cubic perovskite BaSnO3
functional: revPBE
mean atomic volume: 15 A^3/atom
experiment: volume 13.87 Å³/atom (diffraction)

Na2B8O13 in P21/c
functional: HSE06+D3
mean atomic volume: 10 A^3/atom
experiment: volume 10.47 Å³/atom (diffraction)

BaZnOS in Cmcm
functional: HSE06+D3
mean atomic volume: 19 A^3/atom
experiment: volume 19.47 Å³/atom (240 K, diffraction)

C14 ZrAl2
functional: r2SCANh
mean atomic volume: 18 A^3/atom

CeRhIn5 in P4/mmm
functional: revPBE+D3
mean atomic volume: 23 A^3/atom

NaCl-type GdAs
functional: DFT (r2SCAN)
mean atomic volume: 26 A^3/atom
experiment: volume 25.08 Å³/atom (diffraction)

half-Heusler TiNiSn in F-43m
functional: vdW-DF3-opt2
mean atomic volume: 17 A^3/atom
experiment: volume 17.47 Å³/atom (diffraction)

B4C in Cm
functional: PET-OMATPES (a learned potential that was trained on r2SCAN), at its own relaxed structure and not DFT's
mean atomic volume: 7 A^3/atom

LaOs2 in P63/mmc
functional: PET-OMat (a learned potential that was trained on PBE), at its own relaxed structure and not DFT's
mean atomic volume: 19 A^3/atom
experiment: LaOs2 (Fd-3m): volume 19.29 Å³/atom (diffraction)

hcp Ho
functional: MS2
mean atomic volume: 30 A^3/atom
experiment: volume 31.12 Å³/atom (diffraction)

W in Im-3m
functional: optB88-vdW
mean atomic volume: 16 A^3/atom
experiment: volume 15.85 Å³/atom (298 K, diffraction)

Nb4AlC3 in P63/mmc
functional: SCAN
mean atomic volume: 13 A^3/atom

Ca4GdO(BO3)3 in Cm
functional: vdW-DF-cx
mean atomic volume: 12 A^3/atom
experiment: volume 12.49 Å³/atom (diffraction)

rock-salt ScN
functional: BEEF-vdW
mean atomic volume: 12 A^3/atom
experiment: volume 11.46 Å³/atom (diffraction)

K3GdF6 in P21/c
functional: DFT (r2SCAN)
mean atomic volume: 19 A^3/atom

monoclinic GaTe
functional: rVV10
mean atomic volume: 32 A^3/atom
experiment: volume 29.94 Å³/atom (diffraction)

aragonite CaCO3 in Pnma
functional: B3LYP
mean atomic volume: 12 A^3/atom
experiment: volume 12.52 Å³/atom (diffraction)

Ag3VO4 in C2/c
functional: DFT (PBEsol)
mean atomic volume: 14 A^3/atom
experiment: volume 14.58 Å³/atom (100 K, diffraction)

TlBiS2 in R-3m
functional: B3LYP
mean atomic volume: 29 A^3/atom
experiment: volume 26.59 Å³/atom (295 K, diffraction)

Na2MnGe2Se6 in I4/mcm
functional: DFT (PBE)
mean atomic volume: 28 A^3/atom
experiment: volume 26.19 Å³/atom (153 K, diffraction)

t-ZrO2
functional: r2SCAN0
mean atomic volume: 11 A^3/atom
experiment: volume 11.13 Å³/atom (diffraction)

Na2ZnSn2S6 in Fdd2
functional: DFT (PBEsol)
mean atomic volume: 25 A^3/atom
experiment: volume 25.28 Å³/atom (293 K, diffraction)

demicheleite-(I) (BiSI) in Pnma
functional: MS2
mean atomic volume: 32 A^3/atom
experiment: volume 29.62 Å³/atom (diffraction)

EuPO4 in P21/c
functional: HSE06+D3
mean atomic volume: 12 A^3/atom
experiment: volume 11.57 Å³/atom (diffraction)